With r²SCAN+D3(BJ), we obtain for VZrS3Se (space group Cm) a lowest zone-center optical phonon frequency (negative if imaginary) of 63.47 cm⁻¹. With r²SCAN, we obtain for ScMn2Si2 (space group I4/mmm) (remark: doubtful) a lowest zone-center optical phonon frequency (negative if imaginary) of 192.1 cm⁻¹. With PBE0, we obtain for In2O3 (space group C2/m) (uniaxial [100] strain of -1.5%) a theoretical smallest direct gap of 2.945 eV, a strain energy of 0.827 meV per atom and a σ (uniaxial, tension positive) of -1.427 GPa. Measurements on unstrained In2O3 (cubic, Ia-3) find a band gap of 2.8 eV (direct). With SevenNet-0 (machine-learned potential), we obtain for KLi2Sb (space group Amm2) (remark: without LO-TO splitting) a highest optical phonon frequency at Γ of 469 cm⁻¹. With r²SCAN+D3(BJ), we obtain for Ga3ScO6 (space group R-3) an electron band mass of 0.30 m_0. With TM, we obtain for Ta2Mo3 (space group Fmmm) an enthalpy of formation of -0.06 eV atom⁻¹. Calculations on AuAlSe2 (space group P4_2/m) with DFT-LDA yield an enthalpy of formation of -0.46 eV atom⁻¹. With r²SCAN, we obtain for ordered YOCl0.5I0.5 (space group P4mm) a crystal density of 4.812 g/cm³, a mean distance to the closest neighbouring atom of 2.560 Å, a length of lattice vector a of 3.871 Å, a unit cell dimension c of 8.572 Å and an average distance from the Y site to its 4 nearest neighbors of 2.233 Å. Calculations on Ta3Nb4 (space group I4/mmm) ((110)-plane biaxial strain: +1.5%) with r²SCAN yield an atomic volume of 18.2 A^3/atom. With PET-OMat-S (machine-learned potential), we obtain for SrIn2H2 (space group P-3m1) an atomic volume of 19.8 A^3/atom. Calculations on ordered YCoSi0.5Ge0.5 (space group Imma) with DFT-LDA (remark: doubtful: it includes the strain energy of another functional's geometry) yield an energy of mixing ΔE_mix (reference states: YCoSi and YCoGe, both in space group P4/nmm) of 3.074 meV per atom. Calculations on galena (PbS) (uniaxial [110] strain of +1%) with GGA-PBEsol yield an atomic volume of 25.7 A^3/atom. In the lab, unstrained PbS (Fm-3m) shows a volume of 26.06 Å³/atom (250 K, diffraction). Calculations on NiSe6Br2 (space group P-1) with HSE yield a theoretical bandgap energy of 1.78 eV. Calculations on MnMoN2 (space group P6_3/mmc) with r²SCAN (remark: not the ground state) yield a largest on-site spin moment of 4.218 μB. With GGA-PBEsol, we obtain for ordered K0.5Na0.5InI0.5Br1.5 (space group Pm) a one-third of the trace of the high-frequency dielectric tensor of 4.249 and a mean long-wavelength refractive index of 2.061. With r²SCAN, we obtain for ordered MgS0.5Te0.5 (space group P3m1) a theoretical smallest direct gap of 2.124 eV. With r²SCAN+D3(BJ), we obtain for Hf3ZrAu4Al4 (space group Imm2) a DOS near E_F (about ±0.4 eV) of 0.490 states/eV per atom and an energy of mixing ΔE_mix (reference states: ZrAuAl and HfAuAl, both in space group P-6m2) of -0.547 meV per atom. With PET-OMAD-S (machine-learned potential), we obtain for Ag2Se (space group P2_12_12_1) (remark: without LO-TO splitting) a highest optical phonon frequency at Γ of 186 cm⁻¹. With mBEEF, we obtain for Sc2Pd2PBiO2 (space group P4mm) a DOS near E_F (about ±0.2 eV) of 0.559 states/eV per atom. With HLE16, we obtain for Sr2AlVO6 (space group Fm-3m) (remark: doubtful) a one-third of the trace of the high-frequency dielectric tensor of 5.876 and a mean long-wavelength refractive index of 2.424. Calculations on B4PAsSb2 (space group Pmm2) (at 2 GPa) with HSE yield a theoretical smallest direct gap of 0.868 eV. With HSE, we obtain for CuIn3Sb2S2 (space group P-4m2) (remark: doubtful) a theoretical bandgap energy of 0.22 eV. With r²SCAN, we obtain for ordered Al3Mo0.5W0.5Co2 (space group I4/mmm) a lowest zone-center optical phonon frequency (negative if imaginary) of 115.1 cm⁻¹. With HSE, we obtain for BaCaOS (space group P6_3mc) (remark: without LO-TO splitting) a highest optical phonon frequency at Γ of 550 cm⁻¹. With HSE, we obtain for Sr4PbSe5 (space group I4/m) a theoretical bandgap energy of 2.73 eV. With HSE, we obtain for InGa4Sb3Te3 (space group Pmm2) a theoretical bandgap energy of 0.80 eV. With HSE, we obtain for In2B4As3N3 (space group P3m1) a DOS near E_F (about ±0.4 eV) of 0.105 states/eV per atom. Calculations on Ag3Al5 (space group P-6m2) with rSCAN yield an atomic volume of 16.4 A^3/atom. With GGA-PBEsol, we obtain for ordered Mg0.2Zn0.8Se (space group I-4m2) ((001)-plane biaxial strain: -4.5%) (remark: without LO-TO splitting) a highest optical phonon frequency at Γ of 359 cm⁻¹. With r²SCAN, we obtain for ordered PbSnSe0.5Te1.5 (space group R3m) ((0001)-plane biaxial strain: +1%) (remark: doubtful: the cells may differ in a second way, such as a distortion that only some of them made, so their differences needn't come from the stated change; without LO-TO splitting) a highest optical phonon frequency at Γ of 135 cm⁻¹. Calculations on Sc3GaO (space group Pm-3m) (on the lattice of Sc3AlO) with LAK yield a DOS near E_F (about ±0.2 eV) of 0.663 states/eV per atom. With HSE, we obtain for ZrAuZn4 (space group P6/mmm) ((11-20)-plane biaxial strain: -0.8%) a DOS near E_F (about ±0.2 eV) of 0.354 states/eV per atom, a strain energy of 1.406 meV per atom and an average in-plane normal stress (+ tensile, − compressive) of -1.776 GPa.